DFT results

crystal, space group, method, equilibrium volume V0 within the random phase approximation (RPA) [A^3/atom], lab value
kyawthuite (bismuth antimonate), -, the RPA on the volume (on r²SCAN's orbitals), 12.97, "volume 12.86 Å³/atom (293 K, diffraction)"
KLiF2, "P4/nmm, #129", the RPA on the volume (on r²SCAN's orbitals), 12.99, -
MgHgSi2P4, "I-4, #82", the RPA on the volume (on r²SCAN's orbitals), 20.82, -
Bi2Al4O9, Pbam, the RPA on the volume (on r²SCAN's orbitals), 12.02, volume 11.91 Å³/atom (diffraction)